Calculated properties

formula	space group	system	functional	theoretical bandgap energy [eV]	observed
In2SeS	R3m	sheet, 2 layers	PBE+D3(BJ)	1.16	-
KI	-	(001)-oriented film, thickness of about 10 Å, with substitution of the outermost K by Rb	HSE06	4.95	-
rhombohedral InGaS₃	No. 155	-	GW (G0W0 from PBE)	1.12	InGaS3 (P61): band gap 2.73 eV (imaging spectroscopic ellipsometry)
zinc-blende ZnS	F-43m	(110) surface, 17.1 Å film	RPBE	2.52	bulk ZnS (sphalerite, F-43m): band gap 3.7 eV (0 K)